First-principles data

B20 iron monosilicide by optB88-vdW → volume per atom 11.1 A^3/atom
wurtzite-derived zinc silicon nitride by r2SCAN-L → volume per atom 10.3 A^3/atom
D022 VNi3 by r2SCAN-L → volume per atom 11.1 A^3/atom; vs experimental value: volume 11.31 Å³/atom (diffraction)
AlOCl (space group Pmmn) by vdW-DF-cx → volume per atom 15.2 A^3/atom; vs experimental value: volume 16.71 Å³/atom (diffraction)
ErPt2 Laves phase by DFT-r2SCAN → volume per atom 18.3 A^3/atom; vs experimental value: volume 18.11 Å³/atom (diffraction)
rock-salt gadolinium arsenide by PBE+D3 → volume per atom 24.5 A^3/atom; vs experimental value: volume 25.08 Å³/atom (diffraction)
zirconium triiodide (space group Pmmn, #59) by r2SCAN-L → volume per atom 41.4 A^3/atom; vs experimental value: ZrI3 (P63/mcm): volume 37.78 Å³/atom (diffraction)
SrSn2Se4 (space group Fdd2) by HSE06+D3 (remark: it relaxed far from the starting structure) → volume per atom 28.1 A^3/atom; vs experimental value: volume 28.99 Å³/atom (293 K, diffraction)
calcite-type vanadium borate by DFT-r2SCAN → volume per atom 8.9 A^3/atom; vs experimental value: volume 8.64 Å³/atom (diffraction)
Ni3S4 (space group Fd-3m) by DFT-PBEsol → volume per atom 14.4 A^3/atom; vs experimental value: volume 16.05 Å³/atom (diffraction)
V2GeC MAX phase by PBEsol, at 300 K with vibrations, on the crystal relaxed again in that → volume per atom 11.7 A^3/atom
Mn3Sn (space group P63/mmc, #194) by r2SCAN0 → volume per atom 18.9 A^3/atom; vs experimental value: volume 15.77 Å³/atom (diffraction)
Heusler Pd2TiSn (space group Fm-3m, #225) by PET-OMat (a learned potential that was trained on PBE), at its own relaxed structure and not DFT's → volume per atom 16.9 A^3/atom
beta-potassium chromate by r2SCAN+D3 → volume per atom 16.1 A^3/atom; vs experimental value: volume 16.84 Å³/atom (diffraction)
Tm2S3 (space group Ia-3) by revPBE → volume per atom 25.3 A^3/atom; vs experimental value: volume 24.35 Å³/atom (diffraction)
ilmenite iron(II) titanate by DFT-PBE → volume per atom 10.5 A^3/atom; vs experimental value: volume 10.53 Å³/atom (diffraction)
CsGdHgSe3 (space group Cmcm, #63) by vdW-DF3-opt2 → volume per atom 31.1 A^3/atom; vs experimental value: volume 30.58 Å³/atom (153 K, diffraction)
alpha-cadmium sulfate by vdW-DF3-opt2 → volume per atom 12.2 A^3/atom; vs experimental value: volume 12.12 Å³/atom (diffraction)
cadmium telluride by r2SCANh → volume per atom 35.2 A^3/atom; vs experimental value: volume 34.01 Å³/atom (diffraction)
LuNiSi3 (space group Cmmm) by r2SCAN0 → volume per atom 15.5 A^3/atom
pyrite-type nickel diselenide by rVV10 → volume per atom 18.3 A^3/atom; vs experimental value: volume 17.65 Å³/atom (diffraction)
tetragonal strontium tungstate by DFT-r2SCAN → volume per atom 14.7 A^3/atom
La3CuO2S3 (space group Pnma, #62) by DFT-HSE06 → volume per atom 19.3 A^3/atom; vs experimental value: volume 19.20 Å³/atom (diffraction)
Cs2TlAgBr6 (space group Fm-3m) by r2SCAN+D3 → volume per atom 34.0 A^3/atom
zircon-type erbium orthovanadate by BLYP → volume per atom 13.7 A^3/atom; vs experimental value: volume 13.17 Å³/atom (diffraction)
europium(II) tungstate (space group I41/a, #88) by r2SCANh → volume per atom 14.4 A^3/atom
PrNi5 (space group P6/mmm, #191) by AM05 → volume per atom 13.6 A^3/atom; vs experimental value: volume 14.12 Å³/atom (diffraction)
niobium pentaiodide (space group P-1, #2) by vdW-DF2 → volume per atom 43.8 A^3/atom; vs experimental value: volume 37.95 Å³/atom (diffraction)
La3S4 (space group I-43d) by SCAN → volume per atom 23.9 A^3/atom; vs experimental value: volume 23.52 Å³/atom (diffraction)
LiIn (space group Fd-3m, #227) by revPBE → volume per atom 21.3 A^3/atom; vs experimental value: volume 19.53 Å³/atom (diffraction)
PrFe4P12 (space group Im-3, #204) by revPBE → volume per atom 14.3 A^3/atom; vs experimental value: volume 14.03 Å³/atom (diffraction)
ZnS2 (space group Pa-3) by revTPSS → volume per atom 17.5 A^3/atom